Calculated properties

PBE0 run on BeAl2O4 [Fd-3m] finished: V/N = 8.1 Å^3/atom [expt.: BeAl2O4 (Pnma): volume = 8.12 Å³/atom (298 K, diffraction)]